Calculated properties

| crystal | space group | case | functional | remark | result | observed |
|---|---|---|---|---|---|---|
| Cd3Zn2Se5 | R3m, #160 | (11-20) biaxial strain, ε = +1.5% | Stillinger-Weber (force field) | - | strain-induced change in total energy 3.867 meV per atom; mean in-plane stress (negative in compression) 1.623 GPa | - |
| Hf3ZrO8 | Pmm2, #25 | in the unit cell of Hf3GeO8 | DFT-PBEsol | - | average nearest-neighbor distance ⟨dNN⟩ 2.039 Å; mean distance between the zirconium site and the 4 closest atoms 2.052 Å | - |
| Ta3CN2 | Pmm2, #25 | [100] axis strained uniaxially by -0.8% | PET-OMAD-S (machine-learned potential) | - | strain-induced change in total energy 1.291 meV per atom; uniaxial stress (tension positive) -4.614 GPa | - |
| Pd3As | I-4, #82 | in the unit cell of Pd3P | DFT (LDA) | - | N(E) within ~0.4 eV of EF 0.386 states/eV per atom | - |
| Li2TaNbSe6 | R3 | - | DFT-PBE | - | mass density 5.511 g cm⁻³; average nearest-neighbor distance ⟨dNN⟩ 2.527 Å; unit-cell edge length a 6.539 Å; c 18.59 Å; mean distance between the selenium site and the 4 closest atoms 2.666 Å | - |
| CdSnAs2 | R-3m | - | DFT-PBE | - | volume 23.4 Å³/atom | - |
| CSi2 | P-3m1, #164 | - | DFT-r2SCAN | - | N(E) within ~0.2 eV of EF 0.136 states/eV per atom | - |
| MgH4O2Cl2 | C2/m, #12 | under +3.38% shear between [001] and [010] | GW (G₀W₀@PBE) | - | calculated smallest valence-to-conduction band gap at the same k-point 8.447 eV | - |
| SrCaNb2O6 | P4/mmm | - | DFT-PBE | - | frequency of the lowest Γ-point optical mode (negative values denote imaginary frequencies) -147.2 cm-1 | - |
| rhombohedral GaLaO3 | - | under biaxial strain of +2.4% in the (0001) plane, other dimensions fixed | DFT-PBE | - | calculated smallest valence-to-conduction band gap at the same k-point 2.878 eV | unstrained GaLaO3 (Pnma): band gap = 4.4 eV |
| TaCd3 | Pm-3m, #221 | (001) biaxial strain, ε = +0.5% | DFT-PBE | - | N(E) within ~0.2 eV of EF 0.395 states/eV per atom; average vF 5.031 10⁵ m/s; strain-induced change in total energy 0.232 meV per atom; mean in-plane stress (negative in compression) 0.610 GPa | - |
| GeSi9C4 | Cm | - | AM05 | doubtful: it includes the strain energy of another functional's geometry | heat of formation 0.20 eV per atom | - |
| CO2 | C2221, #20 | - | MACE-MPA-0 (machine-learned potential) | - | volume 8.3 Å³/atom | CO2 (Pa-3): volume = 14.82 Å³/atom (150 K, diffraction) |
| GaAlSb2 | Cm, #8 | uniaxial [100] strain of +3.6%, laterally clamped | DFT-PBEsol | - | average nearest-neighbor distance ⟨dNN⟩ 2.678 Å; shortest Ga–neighbor distance in the first coordination shell 2.672 Å; longest Ga bond length in the first coordination shell 2.720 Å | - |
| Y3ScO6 | R3 | +1% biaxial strain in the (10-10) plane, other dimensions held | DFT-PBEsol | - | strain-induced change in total energy 2.354 meV per atom; mean in-plane stress (negative in compression) 3.148 GPa | - |
| NiHfO3 | R3c | - | mBJ | - | calculated smallest valence-to-conduction band gap at the same k-point 5.037 eV | - |